Calculated properties

[WC] Sb4Se3Te3 (space group C2/m), (010) surface, 4.2 Å film: calculated smallest direct gap = 1.383 eV
[HSE06@PBE] LiOH (space group P4/nmm), sheet, 2 layers: calculated smallest direct gap = 5.562 eV
[HSE06@PBE] Mg3SSe2 (space group I-4m2), (100) surface, 4.1 Å film: calculated smallest direct gap = 4.076 eV
[hybrid DFT (HSE06)] marcasite-type RuAs2 (space group Pnnm), (010) surface, 9.3 Å film (remark: doubtful: the step to a band edge, which was taken from another method's bands, may not hold here): calculated smallest direct gap = 0.910 eV
[DFT-PBE] ferroelectric NaNO2, (100)-oriented surface, 8.9-Å-thick slab: calculated smallest direct gap = 2.408 eV; vs measured: bulk NaNO2 (Imm2): optical gap 3.22 eV (77 K, optical absorption onset)
[HSE06@PBE] rock-salt CsF (space group Fm-3m), (110) surface, 6.3 Å film: calculated smallest direct gap = 5.984 eV
[HSE06@PBE] rutile HfO2, (001)-oriented surface, 19.4-Å-thick slab: calculated smallest direct gap = 5.253 eV; vs measured: bulk HfO2 (monoclinic, P21/c): smallest direct gap 5.61 eV (powder, 300 K, diffuse reflectance)
[HSE06@PBE] GaBO2S (space group Ima2, no. 46), (010)-oriented surface, 13.5-Å-thick slab: calculated smallest direct gap = 2.252 eV
[PBE+D3(BJ)] SnGe5 (space group Imm2, no. 44), (010)-oriented surface, H-terminated 12.4 Å slab: calculated smallest direct gap = 0.512 eV
[hybrid DFT (HSE06)] BAlN2 (space group P3m1, no. 156), (11-20)-oriented surface, 4.3-Å-thick slab: calculated smallest direct gap = 3.143 eV
[AM05] bronze-phase TiO2: calculated smallest direct gap = 2.960 eV; vs measured: TiO2 (anatase, I41/amd): smallest direct gap 3.5 eV
[r²SCAN+D3(BJ)] MgGeN2 (space group R3m, no. 160), (11-20)-oriented surface, 9.6-Å-thick slab: calculated smallest direct gap = 1.100 eV; vs measured: MgGeN2 (Pna21): band gap 4.28 eV (film, optical transmittance)
[DFT (LDA)] ScSbSeTe2 (space group R3m, no. 160), 2D sheet, number of layers: 1: calculated smallest direct gap = 0.921 eV
[rVV10] ZnWO4 (space group C2/c, no. 15), 2D sheet, 2-layer: calculated smallest direct gap = 3.385 eV
[hybrid DFT (HSE06)] zinc-blende AlP (space group F-43m), (110) surface, 3.8 Å film: calculated smallest direct gap = 3.254 eV; vs measured: bulk AlP (F-43m): smallest direct gap 3.6 eV (298 K, at zone centre)
[DFT-PBE] SnSi5 (space group P3m1), (11-20) surface, 4.0 Å film, hydrogen-capped: calculated smallest direct gap = 2.060 eV
[HSE06@PBE] Cd2AsPSe6 (space group R3, no. 146): calculated smallest direct gap = 1.719 eV
[DFT (r2SCAN)] CsI (space group Fm-3m): calculated smallest direct gap = 4.418 eV; vs measured: CsI (B2 (CsCl-type), Pm-3m): band gap 6.3 eV
[HSE06@PBE] ordered ZrPtGe0.5Si0.5 (space group R3m, no. 160): calculated smallest direct gap = 2.055 eV
[PBE+D3] 2H-SnS2: calculated smallest direct gap = 1.355 eV; vs measured: smallest direct gap 2.88 eV (CdI2 type, single crystal, forbidden direct transitions, optical absorption)
[HSE06@PBE] CaI2 (space group Pnnm, no. 58), (001)-oriented surface, 9.1-Å-thick slab: calculated smallest direct gap = 4.804 eV
[DFT-PBEsol] AlBNP (space group Cm, no. 8), (010)-oriented surface, 7.7-Å-thick slab: calculated smallest direct gap = 0.515 eV
[PBE+D3(BJ)] SnPtS2Se2 (space group Pm, no. 6), 2D sheet, 2-layer: calculated smallest direct gap = 1.081 eV
[DFT-PBEsol] NaSrP (space group P-62m, no. 189), (10-10)-oriented surface, 20.0-Å-thick slab: calculated smallest direct gap = 0.612 eV
[hybrid DFT (HSE06)] CsRbSnF6 (space group P3m1, no. 156): calculated smallest direct gap = 7.821 eV
[PBE0@PBE] ordered Hf0.5Zr0.5O2 (space group P21/c, no. 14), (010)-oriented surface, 9.8-Å-thick slab: calculated smallest direct gap = 6.731 eV
[RPBE] ordered HgS0.5Se0.5 (space group P3m1, no. 156), (11-20)-oriented surface, 6.4-Å-thick slab: calculated smallest direct gap = 1.315 eV
[DFT-PBE] ordered Cd0.5Hg0.5Se0.5Te0.5 (space group P3m1, no. 156), (11-20)-oriented surface, 6.8-Å-thick slab: calculated smallest direct gap = 1.225 eV
[WC] InGa2P3 (space group Imm2, no. 44), (010)-oriented surface, 17.7-Å-thick slab: calculated smallest direct gap = 1.365 eV
[HSE06@PBE] MgCd2SeTe2 (space group P3m1, no. 156), (11-20)-oriented surface, 8.9-Å-thick slab: calculated smallest direct gap = 2.433 eV
[DFT (LDA)] B3N2P (space group Imm2, no. 44), (100)-oriented surface, 6.9-Å-thick slab: calculated smallest direct gap = 1.622 eV
[DFT (LDA)] ordered Ga0.5Al0.5N (space group R3m, no. 160): calculated smallest direct gap = 2.697 eV